Calculated properties

indium (I4/mmm), (1 1 0) surface, thickness t = 21.9 Å by DFT-PBE => average nearest-neighbor distance 3.361 Å, film thickness (nucleus to nucleus) 19.71 Å
α-Al2O3 (R-3c), (0001) surface, 10.8 Å film by DFT (LDA) (remark: doubtful: it includes the strain energy of another functional's geometry) => γ_surf 2.18 J m-2; vs expt.: Al2O3 (R-3c): mean surface energy 1 J/m² (from equilibrium with liquid nickel, sessile drop)
PdPtGeSi (Pmn21) by WC (remark: doubtful: it includes the strain energy of another functional's geometry) => ΔH_mix relative to Pd2GeSi (Pmn21) and Pt2GeSi (Pmn21) -19.38 meV per atom
ReFe3 (P63/mmc), (10-11) surface, thickness t = 8.8 Å by DFT (LDA) (remark: doubtful) => workfunction 4.50 eV
GaNbS2Se2 (Pm) by r2SCAN+D3(BJ) => average spacing between adjacent layers 5.902 Å
SrNi2As2 (I4/mmm), neutral Ni-on-As antisite, under +3% of biaxial strain in the (001) plane (on the ordered crystal's own axes), 25-atom cell, from the pure elements by DFT-PBE => formation energy 1.66 eV
PdNiSi2, (010)-cut slab, with a thickness of about 12 Å, orientation given in the ordered crystal's own axes by PW91 => DOS within ~0.2 eV of EF 0.452 states/eV per atom
Al2Cu (P-3m1) by EAM (force field) => V/N 13.8 A^3/atom; vs expt.: Al2Cu (I4/mcm): volume 14.96 Å³/atom (diffraction)